First-principles data

Compound & Symmetry & Case & Functional & Remark & Computed E_g^dir [eV] & expt. \\
\hline
tetragonal ordered Hf0.5Ti0.5O2(100) surface & I-4m2, no. 119 & 5.8 Å thin film & HSE06 & - & 4.387 & - \\
beta-GaS & P6_3/mmc, no. 194 & 2D slab, 1-layer slab & PBE0@PBE & - & 4.474 & bulk GaS (P63/mmc): smallest direct gap = 2.8 eV (298 K, approximate one-photon absorption edge) \\
trigonal Pb3C2Ge(11-20) surface & P3m1, no. 156 & 8.0 Å thin film & LDA & doubtful: the gap is so narrow that the bands may be crossed or inverted & 0.038 & - \\
brucite H2MgO2 & - & 2D slab, 1-layer slab & HSE06@PBE & - & 4.973 & - \\
wurtzite HgTe(10-10) surface & - & 8.0 Å thin film & PBEsol & - & 0.700 & bulk HgTe (zincblende, F-43m): band gap = 0.0 eV (298 K, zero-gap, direct) \\
antifluorite Li2Se(111) surface & Fm-3m, no. 225 & 6.9 Å thin film & HSE06 & - & 4.007 & - \\
α-PbF2(010) surface & - & 7.8 Å thin film & HSE06 & - & 5.681 & bulk PbF2 (CaF2 type, Fm-3m): band gap = 5.0 eV (approximate) \\
anti-CdCl2-type Cs2O & R-3m & (11-20) surface, 14.4 Å film & BLYP & - & 0.598 & bulk Cs2O (R-3m): smallest direct gap = 2.2 eV (powder, 4.2 K, optical absorption) \\
LaCuOTe & P4/nmm & (100) surface, 4.1 Å film & PBEsol & - & 0.915 & bulk LaCuOTe (P4/nmm): band gap = 2.31 eV (298 K, bulk sample) \\
SnGeBi4S8 & C2/m & sheet, 1 layer & HSE06 & - & 1.438 & - \\
CuPt-ordered In2PAs & R3m & (11-20) surface, 6.3 Å film & HSE06@PBE & - & 1.385 & - \\
trigonal Li2SnN2(11-20) surface & P-3m1, no. 164 & 8.1 Å thin film & HSE06 & - & 1.721 & - \\
orthorhombic LiAgF2(100) surface & Pmn2_1, no. 31 & 9.4 Å thin film & HSE06@PBE & - & 3.278 & - \\
trigonal GaAlNP(11-20) surface & P3m1, no. 156 & 8.7 Å thin film & HSE03 & - & 1.350 & - \\
vacancy-ordered double perovskite Cs2PtI6(111) surface & - & 19.5 Å thin film & HSE06@PBE & - & 1.458 & bulk Cs2PtI6 (Fm-3m): band gap = 1.3 eV (powder, experimental gap) \\
rhombohedral ordered Sn0.25Ge0.75(11-20) surface & R3m, no. 160 & H-capped slab of thickness 8.5 Å & PBEsol & - & 0.735 & - \\